Simulation summary

monoclinic Y2Co2RhSi (C2/m, No. 12)
functional: PET-OMat-S (machine-learned potential)
volume: 16 Å³/atom

hexagonal LaFBr2 (P63/mmc, No. 194)
functional: r2SCAN+D3(BJ)
volume: 27 Å³/atom

orthorhombic VCrB (Ima2, No. 46)
functional: optB88-vdW
volume: 10 Å³/atom

rhombohedral YAlO3 (R-3c, No. 167)
functional: hybrid DFT (HSE06)
volume: 10 Å³/atom
observed: YAlO3 (P63/mmc): volume = 12.34 Å³/atom (diffraction)

tetragonal NaLi2BrI2 (I4/mmm, No. 139), pressure: 4 GPa
functional: PET-OMat-S (machine-learned potential)
volume: 24 Å³/atom

2H-ScCuO2 (P63/mmc, No. 194), -2% uniaxial deformation along [1-100]
functional: SevenNet-0 (machine-learned potential)
volume: 13 Å³/atom
observed: unstrained ScCuO2 (P63/mmc): volume = 12.79 Å³/atom (300 K, diffraction)

tetragonal MgSO4 (I-4, No. 82)
functional: BLYP
volume: 18 Å³/atom
observed: MgSO4 (Pnma): volume = 11.35 Å³/atom (diffraction)

rhombohedral SrPtAuIn (R3m, No. 160)
functional: r2SCAN-L
volume: 25 Å³/atom

hexagonal ZrAuAl (P63/mmc, No. 194), +3% uniaxial deformation along [11-20]
functional: BEEF-vdW
volume: 19 Å³/atom

L21 Fe2MnGa
functional: SevenNet-l3i5 (machine-learned potential)
remark: not the ground state
volume: 12 Å³/atom

cubic Sr4As (Pm-3m, No. 221)
functional: DFT-PBEsol
volume: 45 Å³/atom

orthorhombic TaNb2P5 (Cmc21, No. 36)
functional: DFT-PBEsol
volume: 17 Å³/atom

YLu5WO12 (P1)
functional: DFT-PBEsol
volume: 13 Å³/atom

tetragonal Ta2TiNi (P4mm, No. 99)
functional: MACE-MPA-0 (machine-learned potential)
volume: 16 Å³/atom

monoclinic GaCl (C2/m, No. 12)
functional: r2SCAN+D3(BJ)
volume: 27 Å³/atom

tetragonal Na2SrSiO4 (I-42m, No. 121)
functional: PBEsol+D3
volume: 13 Å³/atom

orthorhombic Ti3C2N (Immm, No. 71)
functional: SOGGA11
volume: 10 Å³/atom

Zr3SSe5 (P3m1), -1% biaxial strain in the (0001) plane
functional: DFT (LDA)
volume: 23 Å³/atom

trigonal ordered Mg0.5Hg0.5Se (P3m1, No. 156)
functional: SOGGA11
volume: 30 Å³/atom

rhombohedral Ta3Mo3Pt2 (R32, No. 155)
functional: PET-MAD-S 1.6 (machine-learned potential)
volume: 16 Å³/atom

tetragonal V2Mn (I4/mmm, No. 139), (110) biaxial strain, ε = -0.5%
functional: hybrid DFT (HSE06)
volume: 12 Å³/atom

Sn2PtSSe5 (P3m1), at 6 GPa
functional: r2SCAN+rVV10+SOC
volume: 21 Å³/atom

trigonal Sc2BAlN4 (P3m1, No. 156)
functional: DFT-PBEsol
volume: 11 Å³/atom

monoclinic ordered AlSi0.25Ge0.75P (Cm, No. 8), (001) biaxial strain, ε = +1%
functional: DFT (r2SCAN)
volume: 21 Å³/atom

AgCu2Sn (Amm2)
functional: SOGGA
volume: 15 Å³/atom

tetragonal ordered K0.5Na0.5CdBi (P4mm, No. 99)
functional: B3LYP
volume: 34 Å³/atom

tetragonal ordered Mg0.2Zn0.8 (I4/m, No. 87)
functional: BLYP
volume: 18 Å³/atom

monoclinic InGaAl2N3As (Pm, No. 6)
functional: PET-MAD-S 1.6 (machine-learned potential)
volume: 14 Å³/atom

AuNi2In (I-4m2)
functional: DFT (r2SCAN)
volume: 14 Å³/atom

rhombohedral Ga5N2As2Sb (R3m, No. 160), (0001) biaxial strain, ε = -1%
functional: DFT (r2SCAN)
volume: 19 Å³/atom

hexagonal RuGa2Al6 (P-62m, No. 189)
functional: HSEsol
volume: 16 Å³/atom

cubic CrMn2Si (Fm-3m, No. 225)
functional: DFT (r2SCAN)
volume: 11 Å³/atom